Simulation summary

HSE gives intermetallic VRh (P2/m) (+2% equibiaxial strain in (001), other strain components zero) a calculated band gap of 0.00 eV.
BLYP gives intermetallic VRuPt₂ (P4/mmm) a net spin moment of 0.08 μB per atom.
r²SCAN predicts that InGaAl₂N₄ (indium gallium aluminum nitride) (I4̄2m) (-2.4% biaxial strain parallel to (001)) (remark: without LO-TO splitting) has a highest phonon wavenumber at q = 0 (without LO–TO splitting) of 706 1/cm.
GGA-PBEsol gives LiBiTe₂ (lithium bismuth telluride) (R3̄m) an elastic constant C33 of 50.44 GPa, an elastic constant C44 of 21.85 GPa, a VRH Poisson's ratio of 0.250, a speed of sound (longitudinal, polycrystalline) of 3.006 km s⁻¹, a transverse elastic wave velocity in the polycrystal of 1.735 km s⁻¹ and a Debye temperature derived from elastic moduli of 188.0 K.
vdW-DF3-opt2 gives intermetallic RhNiZn₂ (P4/mmm) (remark: without LO-TO splitting) a highest phonon wavenumber at q = 0 (without LO–TO splitting) of 275 1/cm.
GFN1-xTB (tight binding) gives tungstenite (WS₂) (P6₃/mmc) (4.5 GPa) a calculated band gap of 1.60 eV. In the lab, WS2 (layered van der Waals crystal, P63/mmc) shows a band gap of 1.4 eV (300 K, ionic liquid-gated ambipolar transistor transfer curves).
LDA predicts that LaSH (P6̄m2) has an orientationally averaged effective hole mass (harmonic average) of 0.398 m_0, a Hill shear modulus of 56.86 GPa, a Hill Young's modulus EH of 141.4 GPa, an elastic constant C11 of 179.0 GPa and an elastic constant C12 of 65.93 GPa.
r²SCAN predicts that Sn₃C₂Si₃ (P3m1) has an atomic volume of 18.5 Å³/atom.